Formula  Symmetry  Method  Result  experiment
AgGaTeS  Pna2₁  DFT-HSE06  calculated Eg^dir 1.65 eV  -
wurtzite boron phosphide  -  DFT-HSE06  calculated Eg^dir 3.62 eV  BP (F-43m): smallest direct gap = 4.25 eV (film, photo- and electroreflectance)
La4Ti3O12  R-3  DFT-HSE06  calculated Eg^dir 4.57 eV  band gap = 3.95 eV (powder, diffuse reflectance onset)
Zr₂O₃S  P4/nmm  DFT-HSE06  calculated Eg^dir 2.76 eV  -
InSiS3  P-31m  DFT-HSE06  calculated Eg^dir 2.93 eV; calculated energy gap including spin-orbit interaction 2.11 eV  -
MgSi4(CN2)3N4  P2  PBE0  calculated Eg^dir 6.32 eV; mass density 2.16 g/cm3; formation energy ΔEcp relative to the most competing phases 101 meV/atom  -
Cu₂WS₄ (copper tungsten sulfide)  P4̄2c  r²SCANh  calculated Eg^dir 2.35 eV; mass density 4.56 g/cm3; formation energy ΔEcp relative to the most competing phases 2 meV/atom  -
NbTe₃I  C2/c  DFT-HSE06  calculated Eg^dir 1.02 eV  -
GeBr2  P21/m  DFT-HSE06  calculated Eg^dir 1.78 eV; calculated energy gap including spin-orbit interaction 1.75 eV  -
MnGeO₄  Pmn2₁  DFT-HSE06  calculated Eg^dir 2.19 eV  -
Ru₂TiGe  Fm3̄m  DFT-HSE06  calculated Eg^dir 0.93 eV  -
CaGeN2  I-42d  r²SCANh  calculated Eg^dir 4.09 eV; calculated energy gap including spin-orbit interaction 4.09 eV; mass density 4.47 g/cm3; formation energy ΔEcp relative to the most competing phases 9 meV/atom  -
SrSe₃  Pca2₁  DFT-HSE06  calculated Eg^dir 1.28 eV  -
KAgSe₂  P4/mbm  DFT-HSE06  calculated Eg^dir 1.46 eV  -
KNaLiP₇  P1̄  DFT-HSE06  calculated Eg^dir 2.73 eV  -
Si₃C₂N₆  R3̄c  DFT-HSE06  calculated Eg^dir 3.24 eV; mass density 3.29 g/cm3; formation energy ΔEcp relative to the most competing phases 505 meV/atom  -